{"formula": "Cs2Li3VO4", "sg": "Ibam, #72", "case": "temperature: 300", "xc": "Boltzmann equation in r²SCAN+U", "remark": "without scattering by spins", "average lattice thermal conductivity at 300 K from the Boltzmann transport equation with r2SCAN+U [W/m·K]": 2.31, "minimum over directions of the lattice thermal conductivity κ_l at 300 K from Boltzmann transport using r2SCAN with a Hubbard U correction [W/m·K]": 0.61, "ratio of maximum to minimum directional lattice thermal conductivity at 300 K from the Boltzmann transport equation with r2SCAN+U": 5.66}
{"formula": "trirutile Ta2VO6", "case": "temperature: 300, grain: 50", "xc": "Boltzmann equation in r²SCAN+U", "remark": "without scattering by spins", "average lattice thermal conductivity at 300 K from the Boltzmann transport equation with r2SCAN+U [W/m·K]": 9.52, "minimum over directions of the lattice thermal conductivity κ_l at 300 K from Boltzmann transport using r2SCAN with a Hubbard U correction [W/m·K]": 8.68, "ratio of maximum to minimum directional lattice thermal conductivity at 300 K from the Boltzmann transport equation with r2SCAN+U": 1.15, "mean phonon thermal conductivity κ_ph at 300 K and 50 nm grain size calculated using r2SCAN with a Hubbard U correction [W/m·K]": 5.2}
{"formula": "FeGaAl2O6", "sg": "R3, #146", "case": "temperature: 300, grain: 20", "xc": "Boltzmann equation in r²SCAN+U", "remark": "without scattering by spins", "average lattice thermal conductivity at 300 K from the Boltzmann transport equation with r2SCAN+U [W/m·K]": 15.56, "minimum over directions of the lattice thermal conductivity κ_l at 300 K from Boltzmann transport using r2SCAN with a Hubbard U correction [W/m·K]": 15.13, "ratio of maximum to minimum directional lattice thermal conductivity at 300 K from the Boltzmann transport equation with r2SCAN+U": 1.09, "mean phonon thermal conductivity κ_ph at 300 K and 20 nm grain size calculated using r2SCAN with a Hubbard U correction [W/m·K]": 4.9}
{"formula": "2H-YCuO2", "sg": "P63/mmc", "case": "temperature: 300", "xc": "Boltzmann equation in r²SCAN+U", "average lattice thermal conductivity at 300 K from the Boltzmann transport equation with r2SCAN+U [W/m·K]": 23.86, "lattice thermal conductivity along the least conductive direction at 300 K (r2SCAN+U) [W/m·K]": 20.75, "κ_L,max/κ_L,min (r2SCAN+U, 300 K)": 1.4, "average frequency-normalised phonon broadening at 300 K at the r2SCAN+U level [%]": 1.6, "coherence fraction κ_C/κ_L at 300 K (r2SCAN+U, BTE) [%]": 0.60}
{"formula": "WOF2", "sg": "I4/m, #87", "case": "temperature: 300", "xc": "Boltzmann equation in r²SCAN+U", "remark": "without scattering by spins", "average lattice thermal conductivity at 300 K from the Boltzmann transport equation with r2SCAN+U [W/m·K]": 8.93, "lattice thermal conductivity along the least conductive direction at 300 K (r2SCAN+U) [W/m·K]": 7.65, "κ_L,max/κ_L,min (r2SCAN+U, 300 K)": 1.5}
{"formula": "2H-CuAlO2", "sg": "P63/mmc", "case": "temperature: 300, grain: 20", "xc": "Boltzmann equation in r²SCAN+U", "average lattice thermal conductivity at 300 K from the Boltzmann transport equation with r2SCAN+U [W/m·K]": 63.83, "minimum over directions of the lattice thermal conductivity κ_l at 300 K from Boltzmann transport using r2SCAN with a Hubbard U correction [W/m·K]": 55.01, "ratio of maximum to minimum directional lattice thermal conductivity at 300 K from the Boltzmann transport equation with r2SCAN+U": 1.48, "r2SCAN+U BTE mode-averaged phonon linewidth normalized by frequency at 300 K [%]": 1.56, "coherence fraction κ_C/κ_L at 300 K (r2SCAN+U, BTE) [%]": 0.40, "mean phonon thermal conductivity κ_ph at 300 K and 20 nm grain size calculated using r2SCAN with a Hubbard U correction [W/m·K]": 16.5, "measured": "CuAlO2 (delafossite, R-3m): thermal conductivity = 3.5 W/(m K) (298 K)"}
{"formula": "K4Cu6O5", "sg": "P-62c, #190", "case": "temperature: 300", "xc": "Boltzmann equation in r²SCAN+U", "average lattice thermal conductivity at 300 K from the Boltzmann transport equation with r2SCAN+U [W/m·K]": 0.53, "minimum over directions of the lattice thermal conductivity κ_l at 300 K from Boltzmann transport using r2SCAN with a Hubbard U correction [W/m·K]": 0.42, "ratio of maximum to minimum directional lattice thermal conductivity at 300 K from the Boltzmann transport equation with r2SCAN+U": 1.79, "average frequency-normalised phonon broadening at 300 K at the r2SCAN+U level [%]": 7.2, "r2SCAN+U coherence fraction κ_C/(κ_P + κ_C) at 300 K [%]": 48}
{"formula": "NaAgCo2O4", "sg": "P-3m1, #164", "case": "temperature: 300", "xc": "Boltzmann equation in r²SCAN+U", "average lattice thermal conductivity at 300 K from the Boltzmann transport equation with r2SCAN+U [W/m·K]": 43.92, "lattice thermal conductivity along the least conductive direction at 300 K (r2SCAN+U) [W/m·K]": 12.49, "κ_L,max/κ_L,min (r2SCAN+U, 300 K)": 4.8, "average frequency-normalised phonon broadening at 300 K at the r2SCAN+U level [%]": 0.6, "coherence fraction κ_C/κ_L at 300 K (r2SCAN+U, BTE) [%]": 0.33}
{"formula": "Mg2Ni3O6", "sg": "C2, #5", "case": "temperature: 300", "xc": "Boltzmann equation in r²SCAN+U", "remark": "without scattering by spins", "average lattice thermal conductivity at 300 K from the Boltzmann transport equation with r2SCAN+U [W/m·K]": 4.22, "minimum over directions of the lattice thermal conductivity κ_l at 300 K from Boltzmann transport using r2SCAN with a Hubbard U correction [W/m·K]": 3.40, "ratio of maximum to minimum directional lattice thermal conductivity at 300 K from the Boltzmann transport equation with r2SCAN+U": 1.37}
{"formula": "trirutile LiFe2F6", "sg": "P42nm, #102", "case": "temperature: 300, grain: 50", "xc": "Boltzmann equation in r²SCAN+U", "remark": "without scattering by spins", "average lattice thermal conductivity at 300 K from the Boltzmann transport equation with r2SCAN+U [W/m·K]": 3.26, "minimum over directions of the lattice thermal conductivity κ_l at 300 K from Boltzmann transport using r2SCAN with a Hubbard U correction [W/m·K]": 2.75, "ratio of maximum to minimum directional lattice thermal conductivity at 300 K from the Boltzmann transport equation with r2SCAN+U": 1.28, "mean phonon thermal conductivity κ_ph at 300 K and 50 nm grain size calculated using r2SCAN with a Hubbard U correction [W/m·K]": 2.5}
{"formula": "CaV2O6", "sg": "C2/m", "case": "temperature: 300", "xc": "Boltzmann equation in r²SCAN+U", "average lattice thermal conductivity at 300 K from the Boltzmann transport equation with r2SCAN+U [W/m·K]": 3.97, "lattice thermal conductivity along the least conductive direction at 300 K (r2SCAN+U) [W/m·K]": 1.87, "κ_L,max/κ_L,min (r2SCAN+U, 300 K)": 3.6, "average frequency-normalised phonon broadening at 300 K at the r2SCAN+U level [%]": 3.9, "coherence fraction κ_C/κ_L at 300 K (r2SCAN+U, BTE) [%]": 11.08}
{"formula": "LiCuO2", "sg": "I4/m", "case": "temperature: 300", "xc": "Boltzmann equation in r²SCAN+U", "average lattice thermal conductivity at 300 K from the Boltzmann transport equation with r2SCAN+U [W/m·K]": 30.95, "lattice thermal conductivity along the least conductive direction at 300 K (r2SCAN+U) [W/m·K]": 4.53, "κ_L,max/κ_L,min (r2SCAN+U, 300 K)": 18.5, "average frequency-normalised phonon broadening at 300 K at the r2SCAN+U level [%]": 1.7, "coherence fraction κ_C/κ_L at 300 K (r2SCAN+U, BTE) [%]": 1.07}
{"formula": "KMnFeO4", "sg": "P21/m, #11", "case": "temperature: 300", "xc": "Boltzmann equation in r²SCAN+U", "remark": "without scattering by spins", "average lattice thermal conductivity at 300 K from the Boltzmann transport equation with r2SCAN+U [W/m·K]": 8.14, "lattice thermal conductivity along the least conductive direction at 300 K (r2SCAN+U) [W/m·K]": 3.10, "κ_L,max/κ_L,min (r2SCAN+U, 300 K)": 3.8}
{"formula": "Na2VO2F", "sg": "C2/m", "case": "temperature: 300", "xc": "Boltzmann equation in r²SCAN+U", "remark": "without scattering by spins", "average lattice thermal conductivity at 300 K from the Boltzmann transport equation with r2SCAN+U [W/m·K]": 8.69, "lattice thermal conductivity along the least conductive direction at 300 K (r2SCAN+U) [W/m·K]": 5.58, "κ_L,max/κ_L,min (r2SCAN+U, 300 K)": 1.8}
{"formula": "3R-CuFeO2", "case": "temperature: 300", "xc": "Boltzmann equation in r²SCAN+U", "remark": "without scattering by spins", "average lattice thermal conductivity at 300 K from the Boltzmann transport equation with r2SCAN+U [W/m·K]": 22.17, "lattice thermal conductivity along the least conductive direction at 300 K (r2SCAN+U) [W/m·K]": 16.52, "κ_L,max/κ_L,min (r2SCAN+U, 300 K)": 2, "measured": "thermal conductivity = 6 W/(m K) (304 K)"}
{"formula": "Cu2MgTiO4", "sg": "P2/m, #10", "case": "temperature: 300", "xc": "Boltzmann equation in r²SCAN+U", "average lattice thermal conductivity at 300 K from the Boltzmann transport equation with r2SCAN+U [W/m·K]": 9.05, "minimum over directions of the lattice thermal conductivity κ_l at 300 K from Boltzmann transport using r2SCAN with a Hubbard U correction [W/m·K]": 5.69, "ratio of maximum to minimum directional lattice thermal conductivity at 300 K from the Boltzmann transport equation with r2SCAN+U": 2.34, "r2SCAN+U BTE mode-averaged phonon linewidth normalized by frequency at 300 K [%]": 4.13, "coherence fraction κ_C/κ_L at 300 K (r2SCAN+U, BTE) [%]": 5.32}